Calculated properties

YIn2AlN4 [P2/m]
functional: PET-OMAD-S (machine-learned potential)
remark: without LO-TO splitting
top zone-centre optical mode: 627 cm⁻¹

VW3 [No. 65]
functional: PET-OMat-S (machine-learned potential)
compression modulus: 265 GPa

GeSi3 [No. 115]
functional: PBE
ΘD (elastic): 515.9 K

K3TaNb2O9 [No. 65], under biaxial strain of +0.8% in the (001) plane
functional: PBEsol
strain energy Es: 2.143 meV atom⁻¹
mean biaxial stress (tension positive): 3.663 GPa

NiCu [No. 187], under biaxial strain of -1% in the (0001) plane
functional: MEAM (force field)
strain energy Es: 2.662 meV atom⁻¹
mean biaxial stress (tension positive): -3.867 GPa

TiSi2 [No. 225]
functional: MS2
average volume per atom: 17.5 Å3/atom
lab value: TiSi2 (Fddd): volume 14.14 Å³/atom (diffraction)

Sr3HfSnO7 [I4mm]
functional: revPBE
electron effective mass: 0.47 m₀

MgZn4S5 [I-4m2]
functional: PET-MAD-S 1.6 (machine-learned potential)
G_VRH: 30.76 GPa
Hill-averaged Young's modulus: 80.78 GPa
stiffness matrix element C11: 123.3 GPa
stiffness matrix element C12: 33.08 GPa
stiffness matrix element C13: 59.40 GPa
stiffness matrix element C33: 97.72 GPa

NbN [No. 225]
functional: r²SCAN
average volume per atom: 11.0 Å3/atom
lab value: volume 10.50 Å³/atom (diffraction)

SnSi7 [P3m1], +1% biaxial strain in the (0001) plane
functional: PET-MAD-S 1.6 (machine-learned potential)
average volume per atom: 22.2 Å3/atom

Ta2VNbO10 [No. 38]
functional: PBE0
computed electronic band gap: 3.95 eV

bcc Fe
functional: LDA
net spin moment: 1.98 μB per atom
lab value: saturation moment per atom 2.219 μB (0 K)

B2 CuPd [No. 221], under biaxial strain of -2% in the (001) plane
functional: SevenNet-0 (machine-learned potential)
lowest optical phonon frequency at Γ (imaginary shown as negative): 190.8 cm⁻¹

CSi11 [Pmm2]
functional: PET-OMAD-S (machine-learned potential)
formation energy: 0.09 eV atom⁻¹

InAlPSb [P3m1]
functional: r²SCAN+SOC
electronic DOS in a window of about ±0.2 eV centered on the Fermi energy: 0.028 states/eV per atom

HfZr3O8 [No. 115], +0.8% uniaxial deformation along [110]
functional: HSE06@PBE
computed electronic band gap: 6.11 eV

Y2Sc2InN5 [I4/mmm], -1.6% biaxial strain in the (001) plane
functional: PBEsol
remark: doubtful: the gap is so narrow that the bands may be crossed or inverted
computed electronic band gap: 0.12 eV

LaPb2TaO6 [No. 12], under biaxial strain of -3% in the (001) plane
functional: PBE
direction-averaged hole mass mh (harmonic mean): 0.838 m₀

SnSSe, 2D sheet, in-plane εxx = εyy = -0.8%
functional: PET-MAD-S 1.6 (machine-learned potential)
remark: without LO-TO splitting
top zone-centre optical mode: 338 cm⁻¹

Mg2ZrTiO6 [No. 123]
functional: r²SCAN
electron effective mass: 0.33 m₀

HfO2 [P42/nmc], +4.5% shear strain between [100] and [001]
functional: PBEsol
computed minimum vertical band gap: 4.706 eV
lab value: unstrained HfO2 (phase not stated): smallest direct gap 5.9 eV

BaPbHf2O6 [No. 123]
functional: TPSS
remark: doubtful
electron effective mass: 0.81 m₀

SnGe [P3m1], -3.6% uniaxial strain along [0001]
functional: PBEsol
electronic DOS in a window of about ±0.2 eV centered on the Fermi energy: 0.117 states/eV per atom
σ (uniaxial, tension positive): -3.509 GPa

InAl2P2As [No. 156]
functional: LAK
average volume per atom: 23.6 Å3/atom